Simulation summary

Formula, Space group, Case, Method, Remark, Result, experiment
ordered Ge0.5Si0.5O2, "P3_121, no. 152", -, r²SCAN, -, high-frequency dielectric constant 2.65; minimum optical phonon frequency at q = 0 59 cm-1; highest Γ-point phonon frequency including LO–TO splitting 1119 cm-1, -
Na1 O4 V2, "C2/c, no. 15", "(001)-oriented surface, on: anion", r2SCAN+U, -, E_ads(H) on an anion -0.54 eV, -
Bi2 S1 Se2, "R-3m, no. 166", "(0001)-oriented surface, against: InP", "HSE06, as a correction to r2SCAN+rVV10", -, HSE06 ionization potential 5.74 eV; electron affinity (EA) from the HSE06 hybrid functional 5.08 eV, -
HgSnSe, C2/m, -, r²SCAN, -, ρ_calc 7.95 g/cm^3; energy above the convex hull of competing phases 40 meV/atom; cohesive energy 2.33 eV/atom; total DOS at the Fermi energy 0.11 per eV per atom, -
olivine-type Er2ZnS4, -, -, HSE06, 4f levels left out, calculated band-gap energy 3.33 eV, -
As4 Mo1 Ta4, "I4/m, no. 87", -, PBEsol, -, bulk modulus B0 137 GPa, -
Ga5 La3 O14 Zr1, "P321, no. 150", -, r2SCAN+rVV10, -, ρ_calc 5.88 g/cm^3; energy above the convex hull of competing phases 23 meV/atom; cohesive energy 6.13 eV/atom, -
Cu2GeTe3, Imm2, (112) surface, r2SCAN+rVV10, -, E_surf 0.52 J m⁻², -
Al3 Co1 O6, "R3, no. 146", -, HSE06, -, net magnetization 0.00 μB per atom, -
Mg5CdS6, P31m, -, r²SCAN, -, net magnetization 0.00 μB per atom, -
β-NaFeO2-type MgSiN2, -, (120)-oriented surface, r²SCAN, -, E_surf 2.30 J m⁻², -
SmNbO4, C2/c, -, HSE06, 4f levels left out, calculated Eg (direct) 5.35 eV, "band gap 4.95 eV (monoclinic fergusonite, powder, UV-vis diffuse reflectance)"